First-principles data

YSc$_{4}$AlN$_{6}$ (P4mm, tetragonal), under biaxial strain of -1% in the (001) plane by vdW-DF-C09 (remark: doubtful: the average over energy may be far from the value at the Fermi level itself, and can even change the other way) => electronic DOS in a window of about ±0.4 eV centered on the Fermi energy 0.035 states/eV per atom
orthorhombic SRO, shear strain of +3% between the [010] and [001] directions by DFT-PBE => electronic DOS in a window of about ±0.4 eV centered on the Fermi energy 0.467 states/eV per atom, spin polarization ratio near the Fermi energy -32.64 %, highest spin magnetic moment among all atomic sites 1.364 Bohr magnetons [lab value: SrRuO3 (Pnma): ordered moment 1.4 μB (for Ru, at a low temperature, by neutron diffraction, on a powder)]
Na$_{2}$Ga$_{2}$Se$_{3}$Te (P3m1, trigonal), keeping the In$_{2}$Ga$_{2}$Se$_{3}$Te lattice by PBEsol+D3(BJ) => electronic DOS in a window of about ±0.4 eV centered on the Fermi energy 0.604 states/eV per atom
Hf$_{3}$Ti$_{2}$Ga$_{3}$ (P6$_{3}$/mcm, hexagonal), under biaxial strain of +1.2% in the (0001) plane by revPBE (remark: doubtful: the average over energy may be far from the value at the Fermi level itself, and can even change the other way) => electronic DOS in a window of about ±0.4 eV centered on the Fermi energy 0.899 states/eV per atom
Al2B4N3P3 (Cm) by PBE+D4 => electronic DOS in a window of about ±0.4 eV centered on the Fermi energy 0.089 states/eV per atom
WSiC2 (Cm) by DFT-PBE => electronic DOS in a window of about ±0.4 eV centered on the Fermi energy 0.339 states/eV per atom
Ta$_{3}$CN$_{2}$ (Imm2, orthorhombic), under biaxial strain of +3% in the (001) plane by revPBE => electronic DOS in a window of about ±0.4 eV centered on the Fermi energy 0.235 states/eV per atom, elastic strain energy 36.54 meV/atom, mean in-plane stress σ$_{∥}$ (positive = tensile) 15.47 GPa
ordered Mg$_{0.5}$Cd$_{0.5}$ (Pmma, orthorhombic) by DFT (r2SCAN) => electronic DOS in a window of about ±0.4 eV centered on the Fermi energy 0.268 states/eV per atom
CoCu (P4/mmm, tetragonal) by DFT-PBEsol => electronic DOS in a window of about ±0.4 eV centered on the Fermi energy 1.049 states/eV per atom, spin polarization ratio near the Fermi energy -66.10 %, highest spin magnetic moment among all atomic sites 1.645 Bohr magnetons
ordered Sr$_{5}$Ge$_{1.5}$Si$_{1.5}$ (F222, orthorhombic), under biaxial strain of +3% in the (100) plane by DFT-PBE (remark: doubtful) => electronic DOS in a window of about ±0.4 eV centered on the Fermi energy 0.436 states/eV per atom
Ta$_{3}$AlC$_{2}$ MAX phase, under biaxial strain of +3.6% in the (0001) plane by LAK => electronic DOS in a window of about ±0.4 eV centered on the Fermi energy 0.272 states/eV per atom
V$_{6}$PN$_{2}$ (P$\bar{3}$1c, trigonal) by DFT (LDA) => electronic DOS in a window of about ±0.4 eV centered on the Fermi energy 0.734 states/eV per atom, total-energy difference E − E(ordered P312) 10.03 meV/atom
ordered W$_{0.25}$Mo$_{0.75}$N (P6$_{3}$mc, hexagonal), under 2.5 GPa by AM05 => electronic DOS in a window of about ±0.4 eV centered on the Fermi energy 0.392 states/eV per atom
Sn2SSe3 (P-3m1), on the lattice of Mo2SSe3 by r²SCAN+D3(BJ) => electronic DOS in a window of about ±0.4 eV centered on the Fermi energy 0.488 states/eV per atom
Mn$_{2}$CoNi (Pmmm, orthorhombic) by DFT (r2SCAN) => electronic DOS in a window of about ±0.4 eV centered on the Fermi energy 0.795 states/eV per atom, spin polarization ratio near the Fermi energy -43.41 %, highest spin magnetic moment among all atomic sites 3.470 Bohr magnetons
Al$_{3}$Ga$_{3}$N$_{4}$As$_{2}$ (P3m1, trigonal), under biaxial strain of +2.4% in the (0001) plane by DFT-PBEsol => electronic DOS in a window of about ±0.4 eV centered on the Fermi energy 0.109 states/eV per atom, elastic strain energy 10.19 meV/atom, mean in-plane stress σ$_{∥}$ (positive = tensile) 4.950 GPa